Calculated properties

Calculations on coesite (SiO2) in C2/c with PBE+D3(BJ) yield a calculated band-gap energy of 5.75 eV. Measurements on SiO2 (phase not stated) find a band gap of 9.0 eV (indirect). With HSE06@PBE, we obtain for an atomically thin sheet of Sb2OTe2 (-1.5% equibiaxial in-plane strain) a calculated band-gap energy of 1.37 eV. Calculations on GeSi5 in #119 ((001) in-plane biaxial strain of -1.5%) with PBE yield a length of lattice vector a of 3.846 angstrom, a c lattice constant of 16.73 angstrom, a mass per unit volume of 2.860 g/cc, an average nearest-neighbour interatomic distance of 2.368 angstrom, a minimum first-shell coordination distance d_min of Si of 2.360 angstrom and a maximum distance from Si to its first-shell neighbors of 2.401 angstrom. Calculations on Ni3PdGe2Si2 in #6 with PBEsol yield a minimum first-shell coordination distance d_min of Si of 2.233 angstrom and a maximum distance from Si to its first-shell neighbors of 2.729 angstrom. Calculations on MnBiO3 in #160 ((11-20) in-plane biaxial strain of -3%) with PBE yield a c lattice constant of 6.928 angstrom, a mass per unit volume of 8.293 g/cc, an average nearest-neighbour interatomic distance of 2.007 angstrom, a minimum first-shell coordination distance d_min of O of 1.923 angstrom, a maximum distance from O to its first-shell neighbors of 2.259 angstrom and a strain component in the direction normal to (11-20) of 2.309 %. As measured, unstrained MnBiO3 (perovskite) has a density of 8.43 g/cm³ (from unit-cell volume). With PBE+rVV10L, we obtain for Sn2SeTe in Amm2 (+1.5% biaxial strain in the (001) plane) a calculated band-gap energy of 0.30 eV. Calculations on ScB3N4 in #156 with PET-MAD-S 1.6 (machine-learned potential) yield an E_form of -0.86 eV per atom. Calculations on FeMnAs2O6 in #8 (+1% equibiaxial strain in (001), other strain components zero) with PBE yield a calculated band-gap energy of 0.00 eV. Calculations on rock-salt BiSe with PET-OMat-S (machine-learned potential) yield a cell volume per atom of 29.0 Å³/atom. When it is measured, the volume is 26.87 Å³/atom (diffraction). With PBEsol, we obtain for ordered Sn0.25Ge0.75 in #156 ([1-100], [11-20] shear strain component = +3%) (remark: without LO-TO splitting) a highest-frequency Γ mode without LO–TO splitting of 269 cm⁻¹. Calculations on Pb2SnCGe2 in #156 with rev-vdW-DF2 yield a mass per unit volume of 7.541 g/cc, an average nearest-neighbour interatomic distance of 2.548 angstrom, a length of lattice vector a of 3.653 angstrom, a c lattice constant of 13.16 angstrom and a mean first-shell distance at the Pb site of 2.778 angstrom. Calculations on CdCaF4 in #166 ((10-10) in-plane biaxial strain of +2.25%) with LDA yield an average electron effective mass of 0.54 mₑ. With PBE+D3, we obtain for Au in Fm-3m a cell volume per atom of 17.2 Å³/atom. In the lab, it shows a volume of 16.96 Å³/atom (diffraction). With PBEsol, we obtain for In2GaP2As in P3m1 (+1% biaxial strain in the (10-10) plane) a c lattice constant of 10.21 angstrom, a mass per unit volume of 4.862 g/cc, an average nearest-neighbour interatomic distance of 2.499 angstrom, a minimum first-shell coordination distance d_min of As of 2.461 angstrom, a maximum distance from As to its first-shell neighbors of 2.581 angstrom and a strain component in the direction normal to (10-10) of -0.754 %. With PET-OMAD-S+D3(BJ) (machine-learned potential), we obtain for ordered In0.125Ga0.625Al0.25S in #156 a cell volume per atom of 20.8 Å³/atom. Calculations on PtIr in #166 (+3% equibiaxial strain in (10-10), other strain components zero) with LDA yield a calculated band-gap energy of 0.00 eV. With PBE, we obtain for Na6NAs in #187 a cell volume per atom of 21.6 Å³/atom. Calculations on B1 LiCl ((001) in-plane biaxial strain of -2%) with PET-MAD-S 1.6 (machine-learned potential) yield an energy difference ΔE with respect to the unstrained lattice of 3.110 meV per atom and an average in-plane normal stress (+ tensile, − compressive) of -1.550 GPa. Calculations on SrSbSe3 in #148 with PET-OMAD-S+D3(BJ) (machine-learned potential) (remark: without LO-TO splitting) yield a highest-frequency Γ mode without LO–TO splitting of 249 cm⁻¹. Calculations on ordered LiTa0.5Nb0.5O3 in #83 with PBEsol yield a calculated smallest valence-to-conduction band gap at the same k-point of 2.340 eV. Calculations on a sheet of Zr4S4Te3Se with LDA yield an average nearest-neighbour interatomic distance of 2.611 angstrom, a thickness between the outermost atoms of 3.248 angstrom, a length of lattice vector a of 7.395 angstrom and an average distance from the Zr site to its 6 nearest neighbors of 2.667 angstrom. Calculations on MnTlO3 in #161 with PET-OMat-S (machine-learned potential) yield a cell volume per atom of 12.3 Å³/atom. Calculations on CoMoZrSi2 in #119 with PBEsol yield a DOS near EF (about ±0.2 eV) of 0.968 states/eV per atom, a DOS spin polarization near EF of -28.11 % and a maximum spin magnetic moment on a single atom of 0.727 μB. Calculations on TaHf in #65 with PBEsol yield a DOS near EF (about ±0.4 eV) of 1.576 states/eV per atom.